{"compound": "trigonal tellurium", "system": "-1.5% biaxial strain in the (10-10) plane", "method": "DFT-PBE", "remark": "without LO-TO splitting", "maximum zone-center phonon frequency (no LO-TO splitting) [cm-1]": 132, "experimental value": "unstrained Te (P3221): highest zone-centre phonon = 141 cm⁻¹ (Raman at room temperature)"}
{"compound": "WMoSi₄", "space_group": "P2", "system": "-1% biaxial strain in the (001) plane", "method": "PET-OMat-S (machine-learned potential)", "cell volume per atom [A^3/atom]": 13.4}